Calculated properties

HSE06 run on BaGa2As2 (P21/c) finished: theoretical direct gap E_g^dir = 1.82 eV, theoretical electronic band gap E_g with SOC included = 1.66 eV
HSE06 run on Bi2OTe2 (P4/nmm, tetragonal) finished: theoretical direct gap E_g^dir = 1.08 eV
HSE06 run on Ba(SCN)2 (C2/c) finished: theoretical direct gap E_g^dir = 5.10 eV, theoretical electronic band gap E_g with SOC included = 5.10 eV
HSE06 run on SrBe2N2 (I4/mcm) finished: theoretical direct gap E_g^dir = 3.25 eV, theoretical electronic band gap E_g with SOC included = 3.13 eV
HSE06 run on CdThMo3O12 (P6_3/m, hexagonal) finished: theoretical direct gap E_g^dir = 5.26 eV
HSE06 run on clinopyroxene zinc metasilicate (C2/c, monoclinic) finished: theoretical direct gap E_g^dir = 5.70 eV
HSE06 run on Ag2ZnGeS4 (Pmn2_1, orthorhombic) finished: theoretical direct gap E_g^dir = 1.89 eV, theoretical electronic band gap E_g with SOC included = 1.89 eV, crystal density = 4.59 g/cm^3, E_hull (compound itself excluded from the hull) = 12 meV atom⁻¹ [experiment: Ag2ZnGeS4 (phase not stated): band gap = 2.5 eV (powder); Ag2ZnGeS4 (tetragonal): density = 4.6799 g/cm³ (calculated from X-ray lattice parameters); Ag2ZnGeS4 (tetragonal, I-42m): band gap = 2.5 eV]
HSE06 run on arsenopyrite-type RuSbTe (P2_1/c, monoclinic) finished: theoretical direct gap E_g^dir = 1.58 eV [experiment: band gap = 0.5 eV]
HSE06 run on Ag3Zr2F14 (P-1, triclinic) finished: theoretical direct gap E_g^dir = 2.92 eV
HSE06 run on Bi2Ge2Se5 (P-3m1, trigonal) finished: theoretical direct gap E_g^dir = 0.62 eV
HSE06 run on m-lithium zirconium oxide finished: theoretical direct gap E_g^dir = 5.52 eV, theoretical electronic band gap E_g with SOC included = 5.52 eV [experiment: smallest direct gap = 5.5 eV (powder, UV-vis diffuse reflectance)]
HSE06 run on BiMg2O4 (C2/m) finished: theoretical direct gap E_g^dir = 1.49 eV, theoretical electronic band gap E_g with SOC included = 0.54 eV
HSE06 run on Zn2AsI (I-42d, tetragonal) finished: theoretical direct gap E_g^dir = 2.30 eV, theoretical electronic band gap E_g with SOC included = 2.10 eV
HSE06+D3 run on AgCuInGaTe4 (I-4, tetragonal) finished: theoretical direct gap E_g^dir = 1.27 eV, theoretical electronic band gap E_g with SOC included = 1.03 eV, crystal density = 6.18 g/cm^3, E_hull (compound itself excluded from the hull) = 4 meV atom⁻¹
HSE06 run on ZnAlPS (R3m) finished: theoretical direct gap E_g^dir = 1.80 eV
HSE06 run on Mg2CdO3 (P-3m1, trigonal) finished: theoretical direct gap E_g^dir = 3.81 eV
HSE06+D3 run on PbSnS2 (Pmn2_1, orthorhombic) finished: theoretical direct gap E_g^dir = 1.52 eV, crystal density = 6.75 g/cm^3, E_hull (compound itself excluded from the hull) = 15 meV atom⁻¹ [experiment: PbSnS2 (teallite, Pnma): density = 6.57 g/cm³ (calculated from X-ray cell)]
HSE06 run on Ag2InBS4 (I-4) finished: theoretical direct gap E_g^dir = 2.41 eV, theoretical electronic band gap E_g with SOC included = 2.15 eV, crystal density = 4.81 g/cm^3, E_hull (compound itself excluded from the hull) = 32 meV atom⁻¹
PBE0 run on Zr7Re(P2O7)8 (P-1) finished: theoretical direct gap E_g^dir = 5.09 eV, crystal density = 3.10 g/cm^3, E_hull (compound itself excluded from the hull) = 10 meV atom⁻¹
HSE06 run on KAlSb4 (Pnma, orthorhombic) finished: theoretical direct gap E_g^dir = 0.73 eV, theoretical electronic band gap E_g with SOC included = 0.65 eV
HSE06 run on In2AsP (P-4m2, tetragonal) finished: theoretical direct gap E_g^dir = 0.83 eV, theoretical electronic band gap E_g with SOC included = 0.74 eV, crystal density = 5.15 g/cm^3, E_hull (compound itself excluded from the hull) = 7 meV atom⁻¹
HSE06 run on ThRu2P2 (Pnma, orthorhombic) finished: theoretical direct gap E_g^dir = 0.67 eV, theoretical electronic band gap E_g with SOC included = 0.55 eV
HSE06 run on BaAg2SiTe4 (I222, orthorhombic) finished: theoretical direct gap E_g^dir = 0.39 eV, theoretical electronic band gap E_g with SOC included = 0.44 eV
HSE06 run on NbFeSb (F-43m) finished: theoretical direct gap E_g^dir = 2.13 eV, theoretical electronic band gap E_g with SOC included = 1.25 eV [experiment: band gap = 0.41 eV (room-temperature FTIR reflectance)]
HSE06 run on ErInTe2 (R-3m, rhombohedral) (remark: 4f levels left out) finished: theoretical direct gap E_g^dir = 1.38 eV
HSE06 run on Ba3Ga3Ge2TaO14 (P321, trigonal) finished: theoretical direct gap E_g^dir = 5.36 eV, crystal density = 5.74 g/cm^3, E_hull (compound itself excluded from the hull) = -20 meV atom⁻¹
HSE06 run on N6SO2 (C2/c) finished: theoretical direct gap E_g^dir = 4.96 eV
r2SCANh run on KMgBO3 (P2_13, cubic) finished: theoretical direct gap E_g^dir = 6.16 eV, crystal density = 2.58 g/cm^3, E_hull (compound itself excluded from the hull) = 1 meV atom⁻¹ [experiment: density = 2.543 g/cm³ (powder, X-ray density, X-ray diffraction)]
HSE06 run on Ag2MgSiTe4 (I-42m) finished: theoretical direct gap E_g^dir = 1.43 eV, theoretical electronic band gap E_g with SOC included = 1.20 eV
HSE06 run on NaGdO2 (I4_1/amd, tetragonal) finished: theoretical direct gap E_g^dir = 5.47 eV, theoretical electronic band gap E_g with SOC included = 5.39 eV
r2SCAN+rVV10 run on In4(P2S6)3 (P2_1/c, monoclinic) finished: theoretical direct gap E_g^dir = 2.00 eV
HSE06 run on AgZnGaTe3 (I-42d, tetragonal) finished: theoretical direct gap E_g^dir = 1.38 eV